First-principles data

orthorhombic intermetallic Eu2Rh3Sn5 (Cmc21) by PBE+U → magnetic moment per atom 1.42 μB/atom
rhombohedral intermetallic VMoCrNi9 (R3m) by PBE → magnetic moment per atom 0.00 μB/atom
monoclinic intermetallic TiWSn6 (C2/m) by PBEsol → magnetic moment per atom 0.04 μB/atom
MnCoNi2 (Pmmm), -0.8% biaxial strain in the (001) plane by PBE (remark: not the ground state) → magnetic moment per atom 1.53 μB/atom
VWS2Se2 (P3m1) by LDA → magnetic moment per atom 0.07 μB/atom
monoclinic CrTiCN (Cm), +1% biaxial strain in the (001) plane by PBEsol → magnetic moment per atom 0.00 μB/atom
monoclinic intermetallic V3Mn3Pb2 (Pm) by PBEsol → magnetic moment per atom 0.50 μB/atom
orthorhombic magnesium manganese oxide MgMn2O4 (Fddd) by SCAN → magnetic moment per atom 0.00 μB/atom [measured: MgMn2O4 (phase not stated): saturation moment per atom = 0.029 μB (4.2 K, approximate)]
tetragonal potassium titanium tantalum oxide KTi2TaO6 (P4mm), at 5 GPa by PBE (remark: not the ground state) → magnetic moment per atom 0.14 μB/atom
L12 Ni3Al, at 4 GPa by PBE → magnetic moment per atom 0.16 μB/atom [measured: Ni3Al (L12, Pm-3m) at ambient pressure: saturation moment per atom = 0.0575 μB]
trigonal intermetallic Co9Cu5 (P3m1) by PBEsol → magnetic moment per atom 1.01 μB/atom
orthorhombic intermetallic PdPtNi2 (Pmm2) by PBE → magnetic moment per atom 0.58 μB/atom
Mo2IrCo (P3m1), +0.5% biaxial strain in the (0001) plane by PBEsol → magnetic moment per atom 0.15 μB/atom
NaCrSe2 (R-3m), +2% biaxial strain in the (0001) plane by PW91 → magnetic moment per atom 0.75 μB/atom [measured: unstrained NaCrSe2 (R-3m): saturation moment per atom = 0.75 μB (single crystal, in a saturating field, 2 K, SQUID magnetometry)]
tetragonal intermetallic Fe3Co (P4/mmm) by PBE → magnetic moment per atom 2.35 μB/atom [measured: Fe3Co (phase not stated): saturation moment per atom = 2.5 μB (approximate peak value of Fe-Co alloys near this composition)]
monoclinic chromium manganese selenide Cr3MnSe4 (P2/m), +3.6% uniaxial strain along [100] by HSE06 → magnetic moment per atom 0.12 μB/atom